DFT results

Calculations on hexagonal zinc telluride [No. 186] with GGA-PBEsol yield a bulk modulus B of 50 GPa. When ZnTe (zincblende, F-43m) is measured, the bulk modulus is 52 GPa (powder, high-pressure XRD).
With RPBE, we obtain for Ga2BP2Sb [No. 156] a mean atomic volume of 21 Å^3/atom.
With GGA-PBE, we obtain for Ta2AsP [Imm2] a longest As bond length in the first coordination shell of 2.625 Å.
With PET-OMAD-S+D3(BJ) (machine-learned potential), we obtain for Al4P3As [No. 160] (uniaxial [11-20] strain of +1%, laterally clamped) a ΔE vs. the undeformed cell of 0.884 meV atom⁻¹ and a longitudinal stress in uniaxial tension (+) or compression (−) of 1.399 GPa.